Computed values

Li$_{10}$Zn$_{4}$O$_{9}$ in P4$_{2}$/nmc
functional: PBE0
volume per atom: 9.4 Å^3/atom

Sr$_{2}$SeS in R-3m
functional: r²SCAN
volume per atom: 29.2 Å^3/atom

Li2CuGa2 in R-3m
functional: r²SCAN
volume per atom: 13.6 Å^3/atom

zinc orthoarsenate (Zn$_{3}$(AsO$_{4}$)$_{2}$) in P2$_{1}$/c
functional: r²SCAN
volume per atom: 13.3 Å^3/atom
observed: volume 13.25 Å³/atom (diffraction)

MgW$_{15}$Rh$_{48}$ in Fmm2
functional: r²SCAN
volume per atom: 14.1 Å^3/atom

Cu$_{4}$TiS$_{4}$ in I-42m
functional: r²SCAN
volume per atom: 17.2 Å^3/atom

La$_{3}$Sn in Pm-3m
functional: r2SCAN+rVV10
volume per atom: 31.6 Å^3/atom
observed: volume 33.65 Å³/atom (diffraction)

MgIn2Te2Se2 in C2
functional: HSE06+D3
volume per atom: 30.3 Å^3/atom

holmium oxytelluride (Ho$_{2}$O$_{2}$Te) in I4/mmm
functional: HSE06+D3
volume per atom: 17.9 Å^3/atom

Zn2Si2As3P in C2
functional: r²SCAN
volume per atom: 20.8 Å^3/atom

cubic perovskite barium metasilicate in Pm-3m
functional: r2SCAN+rVV10
volume per atom: 10.8 Å^3/atom

dicalcium manganate (Ca$_{2}$MnO$_{4}$) in I4/mmm
functional: r²SCAN
volume per atom: 11.4 Å^3/atom

Ca$_{3}$V$_{5}$O$_{12}$ in R-3c
functional: r2SCAN+U
volume per atom: 12.0 Å^3/atom

Sm2Mo2C3 in C2/m
functional: r²SCAN
volume per atom: 15.5 Å^3/atom

CuTaO$_{3}$ in C2/m
functional: HSE
volume per atom: 14.1 Å^3/atom

silicon monosulfide (SiS) in Cmc2$_{1}$
functional: optB86b-vdW
volume per atom: 22.1 Å^3/atom

RaAg2GeS4 in I-42m
functional: r²SCAN
volume per atom: 24.5 Å^3/atom

CdTi6N4 in Cmcm
functional: GGA-PBEsol
volume per atom: 11.5 Å^3/atom

Sc6FeAl2 in P-62m
functional: r²SCAN
volume per atom: 21.2 Å^3/atom

W11Al4 in P-1
functional: r²SCAN
volume per atom: 15.6 Å^3/atom

NiIrCl$_{6}$ in C2
functional: r2SCAN+rVV10
volume per atom: 21.6 Å^3/atom

Y$_{6}$CoTe$_{2}$ in Amm2
functional: r²SCAN
volume per atom: 26.9 Å^3/atom

Be$_{16}$SnGe$_{15}$As$_{32}$ in P-4
functional: r2SCANh
volume per atom: 19.8 Å^3/atom

Li4LaP2 in R-3m
functional: r²SCAN
volume per atom: 17.1 Å^3/atom

Ca$_{16}$CrSi$_{7}$O$_{32}$ in P1
functional: r²SCAN
volume per atom: 12.4 Å^3/atom

MgSnAsP in Cc
functional: HSE
volume per atom: 26.2 Å^3/atom

SrSiF6 in Fm-3m
functional: r2SCAN+rVV10
volume per atom: 17.1 Å^3/atom

BaLu$_{2}$O$_{4}$ in Pnma
functional: HSE
volume per atom: 14.9 Å^3/atom

YMgGa in P-62m
functional: r²SCAN
volume per atom: 22.5 Å^3/atom
observed: volume 22.47 Å³/atom (293 K, diffraction)

chromium tantalate (CrTaO$_{4}$) in Cmmm
functional: r2SCAN+U
volume per atom: 10.9 Å^3/atom

MgCd$_{4}$S$_{5}$ in I-4m2
functional: r2SCAN+rVV10
volume per atom: 24.5 Å^3/atom

Rb$_{2}$SnTeSe$_{2}$ in C2/m
functional: HSE06+D3
volume per atom: 36.2 Å^3/atom